Computed values

| crystal | space group | case | functional | remark | result | experimental value |
|---|---|---|---|---|---|---|
| CaF2-type NiSi$_{2}$(110) | - | 13.5 Å thick | r²SCAN | - | surface energy 1.23 J/m² | - |
| SnSi$_{11}$ | P3m1 | - | B3LYP | - | computed widest gap near the Fermi level 1.044 eV; computed gap between filled and empty levels 1.044 eV | - |
| RbTiPBr2 | P-6m2 | - | DFT-LDA | - | density of states within about 0.4 eV of the Fermi level 0.317 states/eV per atom | - |
| alpha-cristobalite SiO2 | P41212 | Sb substituting for Si, 1 in 8 | PET-OMat-S (machine-learned potential) | - | substitution energy 5.99 eV | - |
| Nb$_{5}$Se$_{4}$ | I4/m | - | GFN1-xTB (tight binding) | - | density of states within about 0.4 eV of the Fermi level 1.501 states/eV per atom | - |
| LiAlC$_{2}$O$_{6}$ | R$\bar{3}$ | $\mathrm{P_{O}}$, site fraction 1/24 | GGA-PBE | - | computed widest gap near the Fermi level 1.448 eV; computed gap between filled and empty levels 1.199 eV | - |
| AlB$_{2}$(11$\bar{2}$0) | P6/mmm | 9.0 Å thick | GGA-PBEsol | - | mean distance to the nearest neighbour 1.914 Å; distance between the film's outermost nuclei 7.940 Å; shortest distance between two atoms 1.661 Å | - |
| cubic CoSe2 | Pa-3 | Te substituting for Se, 12.5% Te | GGA-PBE | - | lattice constant a 5.910 Å; mean distance from the doped site to its 4 nearest neighbours 2.556 Å; change in volume per atom 3.610 % | - |
| Li5CdAg6Sn4 | Fmm2 | - | GGA-PBE | - | density 6.968 g/cm³; mean distance to the nearest neighbour 2.909 Å; lattice constant a 9.501 Å; lattice constant b 12.14 Å; lattice constant c 10.48 Å; mean distance from Li to its 12 nearest neighbours 2.982 Å | - |
| Mg$_{4}$HfTiO$_{8}$ | C2/m | neutral $\mathrm{H_{i}}$, cell size N$_{atoms}$ = 28 | r²SCAN | - | largest shift of a host atom 0.247 Å | - |
| Sb$_{2}$STe$_{2}$ | P1 | - | r²SCAN+D3(BJ) | - | computed gap between filled and empty levels 0.193 eV | - |
| In4AlP4As | R3m | (11-20) surface, 6.2 Å film | GGA-PBE | - | computed smallest direct gap 0.697 eV | - |
| ordered InAs$_{0.5}$Sb$_{0.5}$(11$\bar{2}$0) | P3m1 | 8.9 Å thick | PBE+D3(BJ) | doubtful: it includes the strain energy of another functional's geometry | surface energy 0.47 J/m² | - |
| calcite-type InBO$_{3}$ | R$\bar{3}$c | neutral $\mathrm{V_{In}}$, cell size N$_{atoms}$ = 40 | r²SCAN | - | computed widest gap near the Fermi level 3.334 eV; computed gap between filled and empty levels 0.000 eV | undoped InBO3 (R-3c): band gap 5.4 eV (powder) |
| Y$_{3}$TlZnAs$_{3}$P | R3m | - | GGA-PBE | - | electron effective mass 0.71 electron masses | - |
| HfZrTiN$_{3}$(010) | Imm2 | 4.4 Å thick | GGA-PBEsol | doubtful | density of states within about 0.2 eV of the Fermi level 0.469 states/eV per atom | - |